Computed values

AlZn₂Zr₂ (space group I4/mmm) by DFT-r2SCAN => E_form -0.36 eV per atom
SmBiO4 (space group C2/c) by DFT-r2SCAN => E_form -2.17 eV per atom
SnZrO₄ (space group P2/c) by DFT-r2SCAN => E_form -2.77 eV per atom
Al₂PtMg (space group Cmcm) by DFT-r2SCAN => E_form -0.77 eV per atom
indium tantalate (InTaO₄) (space group C2/m) by DFT-HSE06 => E_form -2.42 eV per atom
ZnTiNb2O8 (space group P2) by r2SCAN+rVV10 => E_form -2.86 eV per atom
zinc-blende boron phosphide by DFT-HSE06 => E_form -0.49 eV per atom; vs measured: formation enthalpy = -115 kJ/mol (give or take 0.024, from β-rhombohedral boron and white phosphorus, at 298 K, by fluorine combustion calorimetry)
Dy₂Se₂S (space group Immm) by r2SCAN+rVV10 => E_form -2.24 eV per atom
sodium monophosphide (NaP) (space group P2₁2₁2₁) by r2SCAN+rVV10 => E_form -0.51 eV per atom
Ga₃Cu₂K (space group Cmcm) by DFT-r2SCAN => E_form -0.16 eV per atom
Ge6Sb7Te16 (space group P1), no spin by r2SCAN+rVV10 => E_form -0.04 eV per atom
RhAuTe₄ (space group P2/m) by r2SCAN+rVV10 => E_form -0.30 eV per atom
gallium sesquisulfide (Ga₂S₃) (space group R3̄c) by r2SCAN+rVV10 => E_form -0.66 eV per atom; vs measured: Ga2S3 (Cc): formation enthalpy = -122.8 kcal/mol (298 K)
BaLa2MgO5 (space group I4/mcm) by DFT-r2SCAN => E_form -3.30 eV per atom
Cr₃V₃C (space group Fd3̄m) by DFT-r2SCAN => E_form -0.09 eV per atom
VHfSi (space group P4/nmm) by DFT-r2SCAN => E_form -0.79 eV per atom
VLiOF₄ (space group P1̄) by DFT-r2SCAN => E_form -2.94 eV per atom
Ba3SrO4 (space group R3m) by r2SCAN0 => E_form -2.77 eV per atom
YbAG garnet by DFT-HSE06 => E_form -3.29 eV per atom
Sn₃Bi₂Se₆ (space group R3̄m) by r2SCAN+rVV10 => E_form -0.44 eV per atom
Ni₄Co₃Hf₂ (space group Fmmm) by DFT-r2SCAN => E_form -0.34 eV per atom
Sn₄RhMg (space group I4/mcm) by DFT-r2SCAN => E_form -0.21 eV per atom
Co₄FeMn₃ (space group P4/mmm) by r2SCAN+rVV10 => E_form -0.17 eV per atom
Zr5B6 (space group Cmmm) by DFT-r2SCAN => E_form -0.82 eV per atom